Calculated properties

Q: What does AM05 give for VCu in Cmmm?
A: The mean atomic volume is 12.3 Å³ per atom.

Q: What does DFT (LDA) give for Bi2STeCl2 in P3m1 (ε_[0001] = +1%, uniaxial)?
A: The mean atomic volume is 28.7 Å³ per atom.

Task: estimate the SCAN result for HfAl2Si in Cmcm.
Answer: mean atomic volume 16.2 Å³ per atom

Task: estimate the CHGNet 0.3.0 (machine-learned potential) result for LiGaSeS in I212121 (+1.5% biaxial strain in the (001) plane).
Answer: mean atomic volume 22.5 Å³ per atom

Q: What does GFN1-xTB (tight binding) give for WTiMo2S8 in P-6m2 (remark: doubtful: it relaxed to a cell whose proportions differ from the given one's by over 8%)?
A: The mean atomic volume is 17.4 Å³ per atom.

Task: estimate the BEEF-vdW result for Ba2CdGa2O6 in C2/m.
Answer: mean atomic volume 17.1 Å³ per atom

Q: What does PET-OMat-S (machine-learned potential) give for Sc2CrS4 in C2/m?
A: The mean atomic volume is 19.6 Å³ per atom.

Q: What does MACE-MPA-0 (machine-learned potential) give for MgAlGaSnAs4 in I-4 (at 3 GPa)?
A: The mean atomic volume is 24.8 Å³ per atom.

Task: estimate the hybrid DFT (HSE06) result for Ca2PtP in Amm2.
Answer: mean atomic volume 23.2 Å³ per atom

Q: What does DFT (r2SCAN) give for InGa5P6 in P3m1?
A: The mean atomic volume is 21.1 Å³ per atom.

Task: estimate the PET-OMat-S (machine-learned potential) result for Th3As4 in R-3m.
Answer: mean atomic volume 27.3 Å³ per atom

Task: estimate the hybrid DFT (HSE06) result for CaCo2SiSb in Fmm2.
Answer: mean atomic volume 16.8 Å³ per atom

Task: estimate the DFT (r2SCAN) result for Ba3In2As3P in C2 (at 2 GPa).
Answer: mean atomic volume 30.6 Å³ per atom

Q: What does DFT (PBEsol) give for K2HSI in P21/m?
A: The mean atomic volume is 30.5 Å³ per atom.

Task: estimate the DFT (r2SCAN) result for AlBNP in Pmc21 ((100) biaxial strain, ε = +1.5%).
Answer: mean atomic volume 11.8 Å³ per atom

Q: What does DFT (LDA) give for Y2ZrN3 in P-3m1?
A: The mean atomic volume is 13.0 Å³ per atom.

Q: What does PET-OMAD-S (machine-learned potential) give for alpha-B in R-3m (ε_[11-20] = +0.75%, uniaxial)?
A: The mean atomic volume is 7.2 Å³ per atom.
Measurements on unstrained B (R-3m) find a volume of 7.32 Å³/atom (diffraction).

Task: estimate the PET-OMat-S (machine-learned potential) result for SrO2 in C2/c.
Answer: mean atomic volume 15.6 Å³ per atom
Experimentally, SrO2 (I4/mmm) has a volume of 13.76 Å³/atom (diffraction).

Q: What does DFT (r2SCAN) give for Hf4In in Immm?
A: The mean atomic volume is 22.2 Å³ per atom.

Q: What does DFT (r2SCAN) give for InGaPSb in Pmm2?
A: The mean atomic volume is 27.1 Å³ per atom.

Q: What does hybrid DFT (HSE06) give for Al2Ga2PAs3 in Pmm2?
A: The mean atomic volume is 22.3 Å³ per atom.

Task: estimate the PET-MAD-S 1.6+D3(BJ) (machine-learned potential) result for delafossite YCuO2 in R-3m (ε_[11-20] = +1%, uniaxial).
Answer: mean atomic volume 15.2 Å³ per atom

Q: What does PET-OMat-S (machine-learned potential) give for TaRhRuCu in F-43m?
A: The mean atomic volume is 14.5 Å³ per atom.

Task: estimate the hybrid DFT (HSE06) result for Ca2Pt2Ga in Immm.
Answer: mean atomic volume 21.4 Å³ per atom

Task: estimate the hybrid DFT (HSE06) result for GaAl4N2P3 in I-4m2 (-0.8% biaxial strain in the (001) plane).
Answer: mean atomic volume 15.6 Å³ per atom

Q: What does MACE-MPA-0 (machine-learned potential) give for Hg4CdSe4Te in Imm2?
A: The mean atomic volume is 32.2 Å³ per atom.

Task: estimate the PET-OMAD-S (machine-learned potential) result for Co2NiCu3Sn6 in R-3 (at 12 GPa).
Answer: mean atomic volume 15.8 Å³ per atom

Task: estimate the SevenNet-l3i5 (machine-learned potential) result for HfW2C3 in P-3m1.
Answer: mean atomic volume 11.1 Å³ per atom

Task: estimate the MS0 result for Hf2Ge in I4/mcm (ε_[100] = +3%, uniaxial).
Answer: mean atomic volume 19.1 Å³ per atom

Q: What does vdW-DF-cx give for MgLaCuAu in R3m?
A: The mean atomic volume is 21.8 Å³ per atom.

Task: estimate the PET-MAD-S 1.6 (machine-learned potential) result for LaRu2SiAs in I4mm.
Answer: mean atomic volume 18.2 Å³ per atom

Task: estimate the DFT (r2SCAN) result for Pd2Ag2Al in I4/mmm.
Answer: mean atomic volume 15.5 Å³ per atom